Computed values

Formula  Symmetry  Case  Theory  Remark  Result  measured
TiGeMoO6  C2/m  -  r2SCAN+U  -  V/N 10 Å3/atom  -
PbCu2O3  Cmme  -  r²SCAN  -  magnetization M 0.0 μB/atom  -
LiAlH4  P2/m  NM calculation  r2SCAN+rVV10  -  V/N 10 Å3/atom  LiAlH4 (P21/c): volume = 11.47 Å³/atom (diffraction)
Sc3Se4  C2/m  -  r2SCAN+rVV10  -  crystallographic density Dx 4.74 g/cm^3; cohesion energy 5.33 eV per atom; DOS(EF) 0.328 per eV per atom  -
Nd2Cu2O5  Pbam  -  r2SCAN linear response  -  magnon band width W_mag (linear-response method) 386 meV; Weiss constant θ from linear-response Jij -231 K; spin-wave speed c from linear-response exchange parameters 138.3 km/s; Néel temperature in the mean-field approximation (linear response) 418 K  -
KNaTiF6  P4/nmm  -  r²SCAN  -  magnetization M 0.0 μB/atom  -
Au8Sb6Se17  P-1  NM calculation  r2SCAN+rVV10  -  V/N 27 Å3/atom  -
MnIrB  Pnma  -  r²SCAN  -  magnetization M 0.0 μB/atom  -
Co5SiP2  P4/nmm  -  r2SCAN+rVV10  -  crystallographic density Dx 7.34 g/cm^3; signed distance to the hull of all other phases (positive above) 55 meV atom⁻¹; cohesion energy 5.03 eV per atom; DOS(EF) 0.36 per eV per atom  -
CuW2O6  R32  -  r²SCAN  -  V/N 12 Å3/atom  -
CaLuV2O6  P21  -  r2SCAN+U  the magnetic order is undecided  magnetization M 0.3 μB/atom  -
Bi2Mn2O3S2  I-4m2  -  r2SCAN+rVV10  -  maximum atomic magnetic moment μ_max 3.80 Bohr magnetons; μ0M 0.00 T; energy by which FM order is favored over the best competing order -224 meV per magnetic atom  -
BaLa2Se4  I-42d  -  r²SCAN  -  elastic shear modulus 29 GPa; Young modulus 73 GPa  -
VO2  P21/c  -  r2SCAN+U  -  theoretical bandgap energy 0.6 eV  band gap = 0.6 eV (monoclinic M1)
ScNbMn4  R3m  -  r2SCAN+rVV10  -  V/N 15 Å3/atom  -
K3LiGe4  Pnma  -  HSE  -  theoretical smallest direct band-gap energy Eg,dir 1.66 eV; theoretical Eg (with SOC) 1.66 eV  -